Computed values

Formula & Space group & System & Functional & Remark & Result & experiment \\
\hline
N5 Sc3 Y2 & R3m, no. 160 & - & r2SCAN meta-GGA & - & calculated lowest direct bandgap 2.666 eV & - \\
two-layer pseudowollastonite (CaSiO$_3$) & C2/c, no. 15 & - & evGW0@r2SCAN & - & calculated lowest direct bandgap 7.644 eV & - \\
Mg3 S2 Se4 Zn3 & Cm, no. 8 & +2% uniaxial strain parallel to [010] & HSE06 hybrid DFT & - & calculated lowest direct bandgap 3.015 eV; ΔE vs. the undeformed cell 1.856 meV/atom; uniaxial stress (+ tensile, − compressive) 1.254 GPa & - \\
InGaBAlAs4 & Pm & on the lattice of InGaBAlP4 & rev-vdW-DF2 & doubtful: the gap is so narrow that the bands may be crossed or inverted & calculated lowest direct bandgap 0.118 eV & - \\
Hf1 S4 Ti1 & P$\bar{3}$m1, no. 164 & +3.6% (0001) biaxial strain, out-of-plane dimension fixed & LDA+U & - & calculated lowest direct bandgap 0.547 eV & - \\
Li2SrCaSb2 & P-3m1 & - & QSGW & - & calculated lowest direct bandgap 2.211 eV & - \\
Ca1 N2 O2 Sc2 Sr1 & Pm, no. 6 & - & HSE06 hybrid DFT & - & calculated lowest direct bandgap 3.293 eV & - \\
HgPbS2 & Cm & - & HSE06 hybrid DFT & - & calculated lowest direct bandgap 1.861 eV & - \\
Hg1 S2 Zn1 & Pmn2$_1$, no. 31 & - & DD-RSH-CAM & - & calculated lowest direct bandgap 1.839 eV & - \\
BaScSiF & P4/nmm & -1.5% biaxial strain in the (100) plane & HSE06 hybrid DFT & - & calculated lowest direct bandgap 1.422 eV; ΔE vs. the undeformed cell 3.238 meV/atom; mean in-plane stress σ$_∥$ (positive = tensile) -1.398 GPa & - \\
Na2In2S3Se & C2 & - & GGA-PBEsol & - & calculated lowest direct bandgap 1.794 eV & NaInS1.5Se0.5 (alloy, R-3m): band gap = 2.89 eV (optical reflectance) \\
Al5 As1 P1 Sb3 & Imm2, no. 44 & pressure: 2 GPa & DSH & - & calculated lowest direct bandgap 1.711 eV & - \\
Ca1 Pb1 Sr2 Te4 & P2/m, no. 10 & - & GGA-PBEsol & - & calculated lowest direct bandgap 1.929 eV & - \\
ZnS & R3m & - & DD-r2SCANH & - & calculated lowest direct bandgap 3.900 eV & ZnS (sphalerite, F-43m): band gap = 3.6 eV (at Γ) \\
B2AsSb & P-4m2 & +3% shear strain between [100] and [001] & GGA-PBEsol & - & calculated lowest direct bandgap 0.762 eV & - \\
Ge1 Mg1 S2 & P6$_3$mc, no. 186 & - & LDA (VWN) & - & calculated lowest direct bandgap 1.992 eV & - \\
Ag4 Cs1 K1 Rb2 S4 & C2/m, no. 12 & biaxial ε$_∥$ = +2%, (100) plane & evGW0@r2SCAN & - & calculated lowest direct bandgap 1.305 eV & - \\
As1 F6 K1 & R$\bar{3}$, no. 148 & - & HSE06 hybrid DFT & - & calculated lowest direct bandgap 8.150 eV & - \\
CdHgZn4S6 & P3m1 & - & GGA-PBEsol & - & calculated lowest direct bandgap 0.747 eV & - \\
Li1 O2 Rb1 Zn1 & P3m1, no. 156 & - & DD-r2SCANH & - & calculated lowest direct bandgap 4.517 eV & - \\
h-BN & - & -0.5% uniaxial strain parallel to [11$\bar{2}$0] & DD-RSH-CAM & - & calculated lowest direct bandgap 7.096 eV & BN (hexagonal layered, P63/mmc): smallest direct gap = 6.36 eV (film, 300 K, photocurrent excitation spectroscopy) \\
Mg3 O4 Zn1 & P3m1, no. 156 & - & r2SCAN meta-GGA & - & calculated lowest direct bandgap 2.688 eV & - \\
In1 N3 Sc2 & C2/m, no. 12 & - & evGW@r2SCAN & - & calculated lowest direct bandgap 2.373 eV & - \\
spinel ZnGa2O4 & Fd-3m & -1.5% uniaxial strain along [110] & BEEF-vdW & - & calculated lowest direct bandgap 2.519 eV & - \\
Na2SnTeO6 & R3 & +2% uniaxial strain along [0001] & HSE06 hybrid DFT & - & calculated lowest direct bandgap 4.521 eV & - \\
Li1 O1 & P4$_2$/mnm, no. 136 & - & r2SCAN meta-GGA & - & calculated lowest direct bandgap 4.137 eV & Li1 O1 (P63/mmc): optical gap = 3.0 eV (powder, 295 K, UV/Vis diffuse reflectance) \\
S4 Se2 Ti2 Zr1 & P3m1, no. 156 & at the lattice parameters of Hf$_2$ZrS$_4$Se$_2$ & HSE12 & - & calculated lowest direct bandgap 1.165 eV & - \\
Al1 Mg2 Na1 Te4 & I$\bar{4}$2m, no. 121 & - & HSE12s & - & calculated lowest direct bandgap 3.055 eV & - \\
Hg1 Mg3 Pb2 S6 & P3m1, no. 156 & - & B3PW91 & - & calculated lowest direct bandgap 2.652 eV & - \\
In2 N4 Sc1 Y1 & P4/mmm, no. 123 & biaxial ε$_∥$ = +2.4%, (001) plane & HSE06 hybrid DFT & - & calculated lowest direct bandgap 0.925 eV; ΔE vs. the undeformed cell 14.53 meV/atom; mean in-plane stress σ$_∥$ (positive = tensile) 7.121 GPa & - \\
Ag1 Cl3 Na2 & Immm, no. 71 & biaxial ε$_∥$ = +2%, (001) plane & HSE06 hybrid DFT & - & calculated lowest direct bandgap 4.430 eV; ΔE vs. the undeformed cell 2.600 meV/atom; mean in-plane stress σ$_∥$ (positive = tensile) 0.917 GPa & - \\
F6 Li1 V1 & C2/m, no. 12 & - & PBEsol+U & - & calculated lowest direct bandgap 3.321 eV & - \\